Crystal & Space group & Theory & Calculated energy gap [eV] & experiment \\
\hline
cubic Ba2 Fe1 La1 O6 & Fm$\bar{3}$m, #225 & r2SCAN+U & 1.59 & - \\
orthorhombic ordered LiZnIn$_{0.5}$Ga$_{0.5}$P$_{2}$ & Pmm2, #25 & r²SCAN & 1.37 & - \\
trigonal B6 C6 Ca1 Li3 & P$\bar{3}$1m, #162 & r²SCAN & 0.00 & - \\
orthorhombic Sn2 Te3 Zr11 & F222, #22 & r2SCAN+rVV10 & 0.00 & - \\
orthorhombic Bi1 Cs1 Pb1 & C222$_{1}$, #20 & r2SCANh & 1.55 & - \\
cubic Bi3 Cd1 & Pm$\bar{3}$m, #221 & r2SCAN+rVV10 & 0.00 & - \\
tetragonal Au1 Cu1 I4 Zn1 & I$\bar{4}$, #82 & DD-r2SCANH with spin-orbit coupling & 2.76 & - \\
rhombohedral Ge1 Se2 & R$\bar{3}$m, #166 & rev-vdW-DF2 & 0.00 & Ge1 Se2 (amorphous): optical gap 2.2 eV (optical absorption) \\
monoclinic B1 C4 Cu2 I2 N1 & C2, #5 & r2SCAN+rVV10 & 0.14 & - \\
trigonal C6 In4 Te5 & P3m1, #156 & r2SCAN+rVV10 & 0.06 & - \\
trigonal Mg5 P4 Sr1 & P$\bar{3}$m1, #164 & DD-RSH-CAM with spin-orbit coupling & 2.09 & - \\
SrFe2O4 & P21/c & HSE & 4.32 & - \\
triclinic ordered Hf$_{0.875}$Zr$_{0.125}$O$_{2}$ & P$\bar{1}$, #2 & HSE & 5.59 & - \\
tetragonal As2 Ba1 Mn2 & I4/mmm, #139 & HSE & 1.04 & band gap 0.86 eV (single crystal, infrared transmission) \\
spinel MgGa$_{2}$O$_{4}$ & - & HSE & 5.14 & - \\
trigonal Au2 Cu1 Ta1 Te4 & P3$_{1}$, #144 & r²SCAN & 1.37 & - \\
triclinic Na1 Ni4 O5 & P$\bar{1}$, #2 & r²SCAN & 0.00 & - \\
Al3Zr10N16 & R-3m & r²SCAN & 0.00 & - \\
trigonal As2 Ba2 Cl1 La1 & P$\bar{3}$m1, #164 & HSE & 1.09 & - \\
monoclinic Ga1 Lu1 O3 & P2$_{1}$/c, #14 & r2SCANh & 4.77 & - \\
tetragonal Ga4 In4 Te19 Tl2 & P$\bar{4}$, #81 & HSE & 1.54 & - \\
TaOBr3 & P21/m & DD-RSH-CAM with spin-orbit coupling & 4.94 & - \\
rhombohedral ordered Mg$_{0.5}$Cd$_{0.5}$S & R3m, #160 & HSE06+D3 & 2.71 & - \\
orthorhombic H4 N4 Tc1 V1 & Pmma, #51 & r²SCAN & 1.26 & - \\